Calculated properties

When orthorhombic Y2ZrO5 (Cmc21) is calculated with an optimally tuned hybrid with spin-orbit coupling, the theoretical energy gap is 7.12 eV.

We ran an optimally tuned hybrid with spin-orbit coupling on tetragonal AlAsO4 (I-4) and found that its theoretical energy gap is 8.89 eV.

When orthorhombic Ho5AsS4 (Immm) is calculated with r2SCAN meta-GGA (remark: 4f levels left out), the theoretical energy gap is 0.00 eV.

We ran HSE06 hybrid DFT on hexagonal AgAuAl2O4 (P-6m2) and found that its theoretical energy gap is 1.49 eV.

When triclinic MgZnB2O5 (P-1) is calculated with HSE06 hybrid DFT, the theoretical energy gap is 6.23 eV.

When orthorhombic Sr2CaAlO4F (Ima2) is calculated with HSE06 hybrid DFT, the theoretical energy gap is 6.14 eV.

We ran HSE06 hybrid DFT on rhombohedral BiAl(BO3)2 (R-3) and found that its theoretical energy gap is 5.64 eV.

When Mg4Cd8Zn4OTe15 (P1) is calculated with HSEsol, the theoretical energy gap is 1.34 eV.

When monoclinic ZrSe2S (P21/m) (start: HSE06) is calculated with GW (G₀W₀@HSE06), the theoretical energy gap is 1.44 eV.

We ran HSE06 hybrid DFT on hexagonal La3MnGaS7 (P63) and found that its theoretical energy gap is 3.04 eV.

We ran HSE06 hybrid DFT on orthorhombic RbCu2VS4 (Ama2) and found that its theoretical energy gap is 2.12 eV. As measured, it has a band gap of 1.45 eV (optical measurement).

When orthorhombic GeO (P212121) is calculated with TASK, the theoretical energy gap is 1.57 eV.

We ran HSE06 hybrid DFT on triclinic Li8Ta7VO24 (P1) and found that its theoretical energy gap is 3.38 eV.

When α-Zn2V2O7 (C2/c) is calculated with r²SCAN+rVV10, the theoretical energy gap is 2.71 eV.

We ran HSE06 hybrid DFT on triclinic RhZr7Ge8O32 (P1) and found that its theoretical energy gap is 1.97 eV.

We ran r2SCAN meta-GGA on tetragonal CrCoPt2 (P4/mmm) and found that its theoretical energy gap is 0.00 eV.